First-principles data

ordered Mg<sub>0.4</sub>Zn<sub>0.6</sub>S<sub>0.4</sub>Te<sub>0.6</sub> [Imm2] by r²SCAN => D<sub>calc</sub> 4.368 g/cm^3, mean nearest-neighbor separation 2.488 angstrom, cell length a 4.186 angstrom, cell parameter along the b axis 21.44 angstrom, c-axis lattice parameter 5.860 angstrom, average distance from Zn to its 4 nearest neighbors 2.526 angstrom
beta-NaFeO2-type zinc germanium nitride by r²SCAN => D<sub>calc</sub> 6.074 g/cm^3, mean nearest-neighbor separation 1.898 angstrom, cell length a 5.447 angstrom, cell parameter along the b axis 6.425 angstrom, c-axis lattice parameter 5.188 angstrom, average distance from Ge to its 4 nearest neighbors 1.861 angstrom [observed: a = 5.467, b = 6.446, c = 5.191 Å (powder XRD, on the paper's own axes)]
KInC<sub>2</sub>O<sub>6</sub> [R-3] by r²SCAN => D<sub>calc</sub> 3.448 g/cm^3, mean nearest-neighbor separation 1.515 angstrom, cell length a 4.963 angstrom, c-axis lattice parameter 18.56 angstrom, average distance from the In site to its 6 nearest neighbors 2.156 angstrom
ordered HgSe<sub>0.75</sub>Te<sub>0.25</sub> [Cm] by PBEsol => D<sub>calc</sub> 8.013 g/cm^3, mean nearest-neighbor separation 2.672 angstrom, cell length a 16.29 angstrom, cell parameter along the b axis 4.406 angstrom, c-axis lattice parameter 7.615 angstrom, lattice angle β of the conventional cell 117.8 degrees
Na<sub>2</sub>SnZrS<sub>4</sub> [P2/m] by r²SCAN => D<sub>calc</sub> 3.628 g/cm^3, mean nearest-neighbor separation 2.693 angstrom, cell length a 6.869 angstrom, cell parameter along the b axis 3.867 angstrom, c-axis lattice parameter 6.979 angstrom, lattice angle β of the conventional cell 108.5 degrees
Hg<sub>3</sub>STe<sub>2</sub> [P6<sub>3</sub>mc] by r²SCAN => D<sub>calc</sub> 7.620 g/cm^3, mean nearest-neighbor separation 2.707 angstrom, cell length a 4.497 angstrom, c-axis lattice parameter 22.13 angstrom, average distance from the Hg site to its 4 nearest neighbors 2.762 angstrom
Ti<sub>3</sub>S<sub>3</sub>SeTe<sub>2</sub> [P31m] by r2SCAN+D3(BJ) => D<sub>calc</sub> 4.728 g/cm^3, mean nearest-neighbor separation 2.500 angstrom, cell length a 6.128 angstrom, c-axis lattice parameter 6.200 angstrom, average distance from the Ti site to its 6 nearest neighbors 2.555 angstrom
Hf2Ti2N3 [Imm2] by r²SCAN => D<sub>calc</sub> 9.695 g/cm^3, mean nearest-neighbor separation 2.124 angstrom, cell length a 4.281 angstrom, cell parameter along the b axis 4.473 angstrom, c-axis lattice parameter 8.850 angstrom, average first-shell bond length around the Ti site 2.167 angstrom
Ca<sub>2</sub>BiNbO<sub>6</sub> [R-3] by r²SCAN => D<sub>calc</sub> 5.645 g/cm^3, mean nearest-neighbor separation 2.095 angstrom, cell length a 5.868 angstrom, c-axis lattice parameter 14.15 angstrom, average distance from the Ca site to its 3 nearest neighbors 2.305 angstrom
Au<sub>2</sub>CuSi [P4/mmm] by r²SCAN => D<sub>calc</sub> 13.05 g/cm^3, mean nearest-neighbor separation 2.733 angstrom, cell length a 3.333 angstrom, c-axis lattice parameter 5.561 angstrom, average distance from the Au site to its 13 nearest neighbors 2.881 angstrom
ordered Ag<sub>2</sub>Sn<sub>0.75</sub>Ge<sub>0.25</sub> [P1] by PBEsol => D<sub>calc</sub> 9.616 g/cm^3, mean nearest-neighbor separation 2.864 angstrom, cell length a 5.156 angstrom, cell parameter along the b axis 6.724 angstrom, c-axis lattice parameter 7.244 angstrom, average distance from Sn to its 12 nearest neighbors 3.001 angstrom
VB2 [R-3m] by r²SCAN => D<sub>calc</sub> 4.851 g/cm^3, mean nearest-neighbor separation 1.872 angstrom, cell length a 2.932 angstrom, c-axis lattice parameter 20.02 angstrom, average distance from the V site to its 10 nearest neighbors 2.257 angstrom [observed: VB2 (P6/mmm): density 5.05 g/cm³]